We ran DFT (LDA) on HfNSc₂ in No. 71 (+2.4% biaxial strain parallel to (001)) and found that its theoretical E_g is 0.00 eV.

We ran DFT-PBEsol on BTeTi₂ in No. 166 and found that its second-order elastic constant C13 is 82.33 GPa, its second-order elastic constant C33 is 230.1 GPa, its second-order elastic constant C44 is 93.51 GPa, its polarization-averaged intraband plasma energy is 3.848 eV, its intraband plasma energy for polarisation parallel to the basal plane is 4.479 eV and its ω_p ∥ c is 2.074 eV.

We ran HISS+SOC on CdTe₇Zn₆ in No. 160 and found that its theoretical E_g is 2.05 eV.

We ran PET-OMat-S (machine-learned potential) on CuGeSn in No. 216 and found that its enthalpy of formation is 0.08 eV/atom.

When BiIn₂LaTe₄ in No. 10 (+2.4% biaxial strain parallel to (001)) is calculated with DFT (LDA), the energy relative to the unstrained structure is 5.111 meV/atom and the average in-plane normal stress (+ tensile, − compressive) is 1.028 GPa.

When MoNb₃W₂ in No. 10 is calculated with optB88-vdW, the theoretical E_g is 0.00 eV.

When NaS₂Y in No. 10 is calculated with DFT-PBEsol, the one-third of the trace of the high-frequency dielectric tensor is 5.169 and the static refractive index n(0) averaged over directions is 2.273.

When HfZr4Zn3 in P4/mmm is calculated with DFT-PBEsol, the frequency of the lowest Γ-point optical mode (negative values denote imaginary frequencies) is 57.35 1/cm, the basal-plane resistivity due to electron-phonon scattering at 300 K is 39.45 micro-ohm cm, the c-axis electron-phonon resistivity at 300 K is 65.05 micro-ohm cm, the total EPC strength λ is 0.395 and the electron mean free path at 300 K is 4.408 nm.

When O₂Te in No. 5 (+1.5% biaxial strain parallel to (100)) is calculated with r2SCAN+SOC, the theoretical smallest valence-to-conduction band gap at the same k-point is 3.441 eV. In the lab, unstrained O2Te (alpha-O2Te (paratellurite), P41212) shows a smallest direct gap of 3.79 eV (powder, diffuse reflectance spectroscopy).

When AlGa₃N₄ in No. 121 is calculated with GFN1-xTB (tight binding), the frequency of the lowest Γ-point optical mode (negative values denote imaginary frequencies) is 127.4 1/cm.

When Nb₂O₅ in No. 12 (uniaxially strained by +2% along [001]) is calculated with DFT-PBEsol (remark: without LO-TO splitting), the highest-frequency Γ mode without LO–TO splitting is 949 1/cm. Measurements on unstrained Nb2O5 (N, C2/m) find a highest zone-centre phonon of 995 cm⁻¹ (298 K).

When CdZn3Te4 in Pmm2 is calculated with DFT-HSE06, the theoretical E_g is 1.98 eV.

We ran optB88-vdW on GeO₆PbSc₂ in No. 146 and found that its directionally averaged hole effective mass (harmonic mean) is 2.662 m₀.

When GeSi6C in P-42m (on the lattice of SnSi6C) is calculated with vdW-DF2, the theoretical E_g is 0.00 eV.

We ran LAK on TiW in No. 11 and found that its V/N is 16.8 Å3/atom.

We ran DFT-PBEsol on Cs₃HO₄Te in No. 215 (remark: doubtful) and found that its low-frequency dielectric constant is 7.3.

When HgMgP₄PbSn in No. 82 is calculated with vdW-DF3-opt1, the enthalpy of formation is -0.03 eV/atom.

When CdMgP₄Si₂ in No. 82 (+2.4% biaxial strain parallel to (001)) is calculated with DFT-PBEsol, the V/N is 21.1 Å3/atom.

We ran PET-OMat-S (machine-learned potential) on VFeP in P63/mmc and found that its frequency of the lowest Γ-point optical mode (negative values denote imaginary frequencies) is -147.1 1/cm.

When Mg3VO4 in P2/c is calculated with DFT-PBEsol, the speed of sound (shear waves, polycrystal) is 5.108 km/s and the elastic Debye temperature θ_D is 800.2 K.

When HfO₆VW in No. 149 is calculated with DFT-r2SCAN (remark: not the ground state), the Voigt–Reuss–Hill shear modulus is 122.6 GPa, the E_Hill is 312.5 GPa, the second-order elastic constant C11 is 372.8 GPa, the second-order elastic constant C12 is 153.7 GPa, the second-order elastic constant C13 is 174.5 GPa and the second-order elastic constant C33 is 329.2 GPa.

We ran DFT-r2SCAN on InKO₂ in No. 194 (-1% biaxial strain parallel to (112̄0)) (remark: without LO-TO splitting) and found that its highest-frequency Γ mode without LO–TO splitting is 521 1/cm.

We ran r2SCAN+D3(BJ) on S₄WZr in No. 8 and found that its mean W-site bond distance (CN = 6) is 2.433 Å.

When BaIn₂La in No. 123 is calculated with DFT-PBEsol (remark: without LO-TO splitting), the highest-frequency Γ mode without LO–TO splitting is 105 1/cm.

We ran HISS on CrH₅K₂ in No. 123 (remark: not the ground state) and found that its theoretical E_g is 4.21 eV.

When Th2N2Se in P-3m1 (+2% uniaxial strain along [1-100]) is calculated with DFT-r2SCAN (remark: without LO-TO splitting), the highest-frequency Γ mode without LO–TO splitting is 495 1/cm.

When Te₄TiZr in No. 10 (at 1.5 GPa) is calculated with optB88-vdW, the V/N is 28.8 Å3/atom.

We ran DFT-r2SCAN on Au₂BaHfSSe₃ in No. 1 and found that its V/N is 28.6 Å3/atom.

We ran DFT-HSE06 on O₄W₂Zn in No. 227 (-0.75% biaxial strain parallel to (111)) and found that its V/N is 10.9 Å3/atom.

When TaNbC in P31m is calculated with DFT-PBEsol, the intrinsic resistivity at 300 K is 32.4 micro-ohm cm.

We ran rev-vdW-DF2 on BiBrCd₄STe in No. 119 and found that its theoretical E_g is 0.00 eV.

When alpha-cristobalite O₂Si is calculated with DFT-r2SCAN, the theoretical E_g is 6.34 eV. When O2Si (quartz, P3121) is measured, the band gap is 9.0 eV (approximate).